First-principles data

formula; space group; case; experiment; theory; remark; result
Fe2MnSi; #225; -; ordered moment = 2.3 μB (L2_1 full Heusler, for Mn, neutron diffraction); GGA-PBEsol; -; "spin moment at the Fe site 0.51 Bohr magnetons; spin moment at the Mn site 2.38 Bohr magnetons"
Cs2AgBiBr6; Fm-3m; -; a = 11.25 Å (cubic double perovskite, single crystal, 298 K); HSEsol; -; cell parameter a 11.203 Å
YAP (yttrium orthoaluminate); -; -; YAlO3 (P63/mmc): volume = 12.34 Å³/atom (diffraction); BLYP; -; volume per atom 11 A^3/atom
CuCrO2; R-3m; -; formation enthalpy = -670.8 kJ/mol, or -1.738 eV/atom (delafossite 3R, powder, 298 K, third-law analysis of literature emf data with measured heat capacity); HSEsol; -; heat of formation -1.8 eV per atom
TlAgTe2; #119; -; formation enthalpy = -71.51 kJ/mol, or -0.1853 eV/atom (298 K, EMF); r²SCANh; -; heat of formation 0.0 eV per atom
rhombohedral potassium iodate; #160; on the r2SCAN+rVV10 structure; KIO3 (P1): refractive index = 1.8343 (at 589 nm, greatest principal value); r²SCAN; of the electrons alone, at long wavelengths; "index of refraction 1.90; birefringence magnitude 0.152"
rock-salt lanthanum monotelluride; -; -; formation enthalpy = -279.2 kJ/mol (298 K, Knudsen effusion mass spectrometry); revPBE+D3; -; heat of formation -1.6 eV per atom
TmFeO3; Pnma; -; -; HSE06+D3; 4f levels left out; calculated minimum direct band gap 3.65 eV
chalcocyanite (copper(II) sulfate); -; -; volume = 11.30 Å³/atom (diffraction); rVV10; -; volume per atom 12 A^3/atom
Zn2MoO4(SeO3); #4; -; -; r²SCAN+D4; -; heat of formation -1.7 eV per atom
wulfenite (lead molybdate); #88; -; bulk modulus = 64 GPa (scheelite type, 298 K, K' fixed at 4); PBEsol, Reuss's bound at 300 K, on the crystal relaxed again in that; -; compression modulus 69 GPa
scheelite SrWO4; I41/a; -; a = 5.4, c = 11.91 Å (scheelite type); HSE; -; "cell parameter a 5.448 Å; cell parameter along the c axis 11.979 Å"
Na2CdGe2Se6; #9; -; -; GGA-PBE; -; "cell parameter a 7.786 Å; lattice parameter b 13.438 Å; cell parameter along the c axis 12.385 Å; lattice angle β 99.04 deg"
Ti3SiC2; P63/mmc; -; volume = 11.96 Å³/atom (diffraction); r²SCAN+D3; -; volume per atom 12 A^3/atom
wüstite (iron(II) oxide); -; -; formation enthalpy = -272 kJ/mol, or -1.41 eV/atom; GGA-PBEsol; -; heat of formation -0.9 eV per atom
potassium perchlorate; #62; -; -; r²SCAN+D3; -; high-frequency dielectric constant ε_∞ 2.23
beta-GaS; P63/mmc; -; smallest direct gap = 3.05 eV (hexagonal); HSEsol; -; calculated minimum direct band gap 2.94 eV
ZrCl4; P2/c; -; formation enthalpy = -980.5 kJ/mol, or -2.032 eV/atom (single crystal, 298 K); PBE0; -; heat of formation -2.0 eV per atom
GdMnO3; Pnma; -; a = 5.866, b = 7.431, c = 5.318 Å (diffraction, on the paper's own axes); r²SCAN+U; -; "cell parameter a 5.855 Å; lattice parameter b 7.462 Å; cell parameter along the c axis 5.339 Å"
Sc2Co; #140; -; -; r²SCAN+D4; in its own antiferromagnetic order; magnetic moment 0.0 μB/atom
delafossite LaCuO2; R-3m; -; -; r²SCAN; the highest polar mode's; zone-centre transverse optical phonon frequency 617 1/cm
sillenite Bi12GeO20; -; -; -; r²SCAN, corrected for spin-orbit coupling; -; heat of formation -1.2 eV per atom
zinc-blende InP; F-43m; -; zone-centre LO phonon = 348.5 cm⁻¹ (second-order Raman scattering); r²SCAN; -; "highest zone-centre mode frequency (LO/TO splitting included) 338 1/cm; LO(Γ) frequency 338 1/cm"
LuAg2; #139; -; -; GGA-PBE; -; heat of formation -0.3 eV per atom
cubic rubidium hexabromotellurate; -; -; optical gap = 2.0 eV (300 K, diffuse reflectance); HSE; -; calculated band-gap energy 2.7 eV
CeCoIn5; P4/mmm; -; a = 4.601, c = 7.54 Å (diffraction); vdW-DF-cx; -; "cell parameter a 4.566 Å; cell parameter along the c axis 7.453 Å"
thorium oxysulfide; #129; -; volume = 17.66 Å³/atom (diffraction); LAK; -; volume per atom 18 A^3/atom
δ-molybdenum mononitride; #186; -; MoN (phase not stated): formation enthalpy = -0.363 eV/atom; r²SCAN; -; heat of formation -0.5 eV per atom
MgTe2O5; #60; -; a = 7.239, b = 10.658, c = 5.988 Å (295 K, diffraction, on the paper's own axes); r²SCANh; -; "cell parameter a 7.272 Å; lattice parameter b 10.673 Å; cell parameter along the c axis 5.972 Å"
strontium chromate; #14; -; volume = 14.26 Å³/atom (diffraction); HSE; -; volume per atom 15 A^3/atom
MoPt; #51; -; a = 4.475, b = 2.729, c = 4.914 Å (on the paper's own axes); revTPSS; -; "cell parameter a 4.462 Å; lattice parameter b 2.721 Å; cell parameter along the c axis 4.915 Å"
Cs2Hg3S4; #72; on the r2SCAN+rVV10 structure; band gap = 2.81 eV (direct); r²SCANh; -; calculated band-gap energy 2.9 eV